First-principles data

We ran DFT (PBE) on C15 LuNi₂ (-0.8% uniaxial strain along [001]) and found that its density is 10.95 g/cm^3, its mean NN distance is 2.638 angstrom, its shortest Lu–neighbor distance in the first coordination shell is 2.919 angstrom, its first-shell Lu bond distance (max.) is 3.065 angstrom and its mean ε_trans is 0.292 %.
We ran DFT (PBE) on LaCl₃ in P6₃/m (on the lattice of LaBr3) (remark: without LO-TO splitting) and found that its top zone-centre optical mode is 209 cm^-1.
When ordered W₀.₇₅Mo₀.₂₅O₃ in P4/mmm is calculated with RPBE (remark: doubtful: it includes the strain energy of another functional's geometry), the formation energy from the elements is -1.89 eV/atom.
When V4Ir7Ge6 in Im-3m is calculated with DFT (PBE), the formation energy from the elements is -0.25 eV/atom.
We ran r2SCAN meta-GGA on WVO₄ in P-6m2 (remark: doubtful: it includes the strain energy of another functional's geometry) and found that its formation energy from the elements is -2.16 eV/atom.
We ran PBEsol+U on SrEu₃O₄ in Pm-3m and found that its average DOS within approximately ±0.2 eV of the Fermi level is 0.047 states/eV per atom, its degree of spin polarisation around EF is 99.99 % and its max. atomic spin moment ms is 6.725 μB.
When ordered Ge₀.₅Si₀.₅O₂ in Cmmm is calculated with rigid-ion Morse (force field), the lowest zone-centre optic mode frequency (negative when imaginary) is 189.4 cm^-1.
We ran AM05 on RuNiAg in Fmm2 and found that its theoretical band gap Eg is 0.00 eV.
When a two-dimensional crystal of TiSnS₄ (on the lattice of ZrSnS4) is calculated with DFT (PBE), the VBM depth below vacuum is 6.62 eV.
When YSc3Al2N6 in P3m1 (P3m1 order with 25% unlike pairs) is calculated with DFT (PBE), the average volume per atom is 11.0 Å³ per atom.
We ran PBE+D3(BJ) on TaNbS2Se2 in P3m1 and found that its average DOS within approximately ±0.2 eV of the Fermi level is 0.830 states/eV per atom.
When ordered AlP₀.₅As₀.₅ in Cm is calculated with r2SCAN meta-GGA (remark: doubtful: it includes the strain energy of another functional's geometry), the formation energy from the elements is -0.69 eV/atom.
We ran vdW-DF2 on ordered CoSi₀.₅Ge₀.₅ in P4/mmm and found that its average DOS within approximately ±0.2 eV of the Fermi level is 0.763 states/eV per atom, its average Fermi velocity is 2.964 10⁵ m/s, its degree of spin polarisation around EF is -52.45 % and its max. atomic spin moment ms is 0.659 μB.
We ran DFT (PBEsol) on La3Al in Pm-3m and found that its elastic stiffness c44 is 29.12 GPa, its Poisson's ratio (Voigt–Reuss–Hill average) is 0.277, its polycrystalline longitudinal sound velocity is 3.420 km s⁻¹, its shear sound speed (polycrystalline) is 1.901 km s⁻¹ and its θD from the mean sound velocity is 204.8 K. Experiment gives it a Debye temperature of 160 K (single crystal, calorimetric, T^3 term of the low-temperature heat capacity in 5 T).
We ran MACE-MPA-0 (machine-learned potential) on FeCoPdNi in Pmmm and found that its average volume per atom is 12.5 Å³ per atom.
We ran r2SCAN meta-GGA on Cs₄Ge₃S₃ in Fmm2 (at 0.5 GPa) and found that its a is 8.898 angstrom, its unit-cell parameter b is 10.30 angstrom, its cell parameter along the c axis is 15.64 angstrom, its density is 3.917 g/cm^3, its mean NN distance is 2.818 angstrom and its shortest S–neighbor distance in the first coordination shell is 2.210 angstrom.
When B₃PAsSb in P3m1 is calculated with DFT (PBEsol), the formation energy from the elements is 0.08 eV/atom.
We ran DFT (PBEsol) on a two-dimensional crystal of Hf₂ZrTi₂S₁₀ (+1% uniaxial strain in its plane, at right angles to a shortest lattice vector) (remark: doubtful) and found that its CBM effective mass is 0.49 m_e.
When 2H-SiC in P6₃mc (started as wurtzite) is calculated with r2SCAN meta-GGA (remark: doubtful: it includes the strain energy of another functional's geometry), the structural energy difference relative to the P63mc form is 4.21 meV/atom.
When ZrSnCl₈ in P2 is calculated with PBE+D3(BJ) (remark: doubtful), the CBM effective mass is 3.69 m_e.
When Co₆TiSiGe₅ in P6mm is calculated with DFT (PBEsol), the a is 4.933 angstrom, the cell parameter along the c axis is 7.633 angstrom, the density is 8.183 g/cm^3, the mean NN distance is 2.412 angstrom, the shortest Co–neighbor distance in the first coordination shell is 2.375 angstrom and the first-shell Co bond distance (max.) is 2.564 angstrom.
When AuAg₃In in R3m (+0.75% biaxial strain in the (0001) plane) is calculated with SevenNet-l3i5 (machine-learned potential), the energy relative to the unstrained structure is 0.524 meV/atom and the average in-plane stress (tensile positive) is 0.582 GPa.
When Cr3ReSi4 in R3 is calculated with DFT (PBE), the average DOS within approximately ±0.2 eV of the Fermi level is 0.894 states/eV per atom and the degree of spin polarisation around EF is 14.91 %.
We ran PET-OMat-S (machine-learned potential) on BaSrTi₂O₆ in Fm-3m (-4.5% uniaxial strain along [111], other dimensions held) and found that its energy relative to the unstrained structure is 27.55 meV/atom and its uniaxial stress (+ tensile, − compressive) is -16.12 GPa.